MgTcGe4 [I4/mcm] by r2SCAN meta-GGA → shear modulus 67 GPa, Young's modulus 162 GPa
LiMnP [P4/nmm] by r2SCAN meta-GGA → computed band gap 0.68 eV
CaGaGe [P63/mmc] by DFT (PBEsol) → volume 21.5 Å³/atom; vs expt.: volume 22.31 Å³/atom (diffraction)
LaNi2GaGe [I4mm] by r2SCAN meta-GGA → net magnetic moment 0.00 μB/atom